Calculated properties

| Compound | Symmetry | System | Method | Remark | Highest zone-center phonon [cm-1] | expt. |
|---|---|---|---|---|---|---|
| BaSiN2 | I-42d | - | GGA-PBEsol | without LO-TO splitting | 966 | - |
| CdSeO4 | Pmn2_1 | - | GGA-PBEsol | without LO-TO splitting | 864 | - |
| Li2BaSiO4 | I-42m | - | GGA-PBEsol | without LO-TO splitting | 842 | - |
| ordered Hg0.5Zn0.5S0.5Se0.5 | Pmm2 | - | r²SCAN | without LO-TO splitting | 265 | - |
| ordered Mg0.4Zn0.6O | I-4m2 | - | GGA-PBEsol | without LO-TO splitting | 610 | - |
| La2Mn2O3Te2 | I4/mmm | on the lattice of La2Mn2O3Se2 | HSE06 | without LO-TO splitting | 462 | - |
| Mo-Cu-Ag compound Mo2Cu3Ag3 | Amm2 | - | MACE-MPA-0 (machine-learned potential) | without LO-TO splitting | 208 | - |
| SiO2 | C2 | (010) biaxial strain, ε = -1.6% | HISS | without LO-TO splitting | 1269 | unstrained SiO2 (rutile (stishovite), P42/mnm): highest zone-centre phonon 967 cm⁻¹ (Raman scattering) |
| Zr-Fe-Ga compound ZrFe2Ga | Fm-3m | - | MACE-MPA-0 (machine-learned potential) | without LO-TO splitting | 188 | - |
| CuBiOTe | P4/nmm | +1.5% uniaxial strain along [100], other dimensions held | GGA-PBEsol | without LO-TO splitting | 369 | - |
| lutetium copper oxide LuCuO2 | R-3m | (10-10) biaxial strain, ε = +1% | MACE-MPA-0 (machine-learned potential) | without LO-TO splitting | 608 | - |
| Rb3NaAuICl2 | Pm | - | r2SCAN+D3(BJ)-ATM | without LO-TO splitting | 157 | - |
| SrTiPt2Ga | I-4m2 | - | r²SCAN | without LO-TO splitting | 247 | - |
| europium manganese arsenide EuMn2As2 | P-3m1 | - | PET-OMat-S (machine-learned potential) | not the ground state; without LO-TO splitting | 292 | - |
| Mn-Fe-Ni compound Mn2FeNi | Pmm2 | - | SG4 | without LO-TO splitting | 336 | - |
| Sc-Fe-Ir compound Sc2Fe3Ir | R-3m | - | GGA-PBEsol | without LO-TO splitting | 335 | - |